Computed values

According to DFT (PBEsol), Cs6CoZnCl10 in I-42m has a net magnetic moment μ of 0.17 μ_B/atom.
At the DFT (PBEsol) level, Al2NbRu4Ti in P4/mmm shows a lowest optical phonon frequency at Γ (imaginary shown as negative) of 151.2 cm-1.
Experiment gives In0.5Ga0.5N (alloy, wurtzite, P63mc) a band gap of 1.75 eV (film, 295 K, optical absorption). According to PBE0, GaInN2 in P3m1 has a calculated minimum direct band gap of 1.831 eV.
According to DFT (PBE), a sheet of ScInSe2Te has a mean distance to the closest neighbouring atom of 2.776 Å, a thickness excluding van der Waals radii of 6.589 Å, a cell parameter a of 4.012 Å and a mean In-site bond distance (CN = 6) of 2.840 Å.
According to DFT (r2SCAN), CsBiF6 in R-3 has a m_e* of 1.19 m0.
At the PET-OMat-S (machine-learned potential) level, MoSiC2 in P3m1 shows a volume of 11.6 Å^3/atom.
At the PBE+U level, Bi12EuPd4 in Im-3 shows a volume of 29.6 Å^3/atom.
According to DFT (PBE), Re in P63/mmc (+3% [0001] uniaxial strain, lateral dimensions fixed) (remark: without LO-TO splitting) has an ω_max(Γ) of 151 cm-1.
At the DFT (PBE) level, Co5FeMnPt in Pmmm (+2% [010] uniaxial strain, lateral dimensions fixed) shows a density of states within about 0.2 eV of the Fermi energy of 1.181 states/eV per atom, an electron spin polarization in an energy window around E_F of -48.10 %, a largest single-site spin moment (m_max) of 3.125 μB, an E(ε) − E(0) of 4.395 meV per atom and a tension-positive uniaxial stress of 5.866 GPa.
At the SevenNet-0 (machine-learned potential) level, LuIn2Ga in P4/mmm shows an incompressibility of 53 GPa.
Measurements on unstrained AlN (zincblende, F-43m) find a band gap of 5.4 eV (0 K). At the PBE+D3(BJ) level, 3C-AlN (under biaxial strain of +0.8% in the (110) plane) shows a calculated band gap of 3.24 eV.
At the DFT (PBEsol) level, NaAg3Li4S4 in P-43m shows a calculated minimum direct band gap of 0.953 eV.